First-principles data

According to r2SCAN+U+rVV10, CaMnO4H3 (P-1) has a heat of formation of -1.84 eV per atom. At the DFT-r2SCAN level, Fe6PdInN2 (Fm-3m) (remark: the magnetic order is undecided) shows a net magnetization of 1.55 μ_B/atom. According to DFT-PBE, Mg2Pt (Fddd) has a net magnetization of 0.00 μ_B/atom. At the r2SCANh level, delafossite CuAlO2 (R-3m) shows a calculated bandgap of 3.17 eV. According to r2SCAN+U, vanadium tribromide (VBr3) (P6_3/mcm) has a volume of 30.8 A^3/atom. According to r2SCAN+rVV10, AgNiCl3 (R-3c) has a heat of formation of -0.89 eV per atom. At the DFT-r2SCAN level, a (110)-oriented VW3 surface (Fm-3m) shows a surface energy σ of 3.44 J/m2. According to DFT-r2SCAN, GeNb2O6 (C2/c) has a ρ of 5.16 g/cm^3 and an E_coh per atom of 6.28 eV per atom. At the r2SCAN+rVV10 level, TlMg2Br6 (P-1) shows a heat of formation of -1.32 eV per atom. At the DD-r2SCANH with spin-orbit coupling level, BaAl2O4 (Imm2) shows a calculated bandgap of 7.59 eV. Experimentally, BaAl2O4 (P63) has an optical gap of 6.5 eV (roughly, at 10 K, by ultraviolet excitation spectroscopy, on a powder). According to PBEsol+DMFT at 600 K, paramagnetic, CaPbMnO4 (Aea2) (double counting: following, kelvin: 600) has a DMFT gap in the paramagnetic phase of 0.8 eV, a DMFT long-time local moment along one axis in the paramagnetic state, maximum over sites of 2.9 μ_B and a maximum DMFT instantaneous local moment √⟨m_z²⟩ of 3.14 μ_B. At the r2SCAN+U level, Cr3F8 (Pm) shows a maximum local magnetic moment of 2.87 μ_B, a magnetic polarization J of 0.00 T and an energy by which FM order is favored over the best competing order of -83 meV per magnetic atom.